Calculated properties

FeCaO3 in Pnma, no. 62 by r2SCAN meta-GGA => volume 10.5 Å³ per atom
Ag2BaO2 in I4_1/amd, no. 141 by r2SCAN meta-GGA => volume 18.6 Å³ per atom
ZrGeO4 in I41/a by HSEsol => volume 10.2 Å³ per atom [lab value: volume = 10.41 Å³/atom (diffraction)]
L21 InAg2Y by r2SCAN meta-GGA => volume 21.0 Å³ per atom [lab value: volume = 20.66 Å³/atom (diffraction)]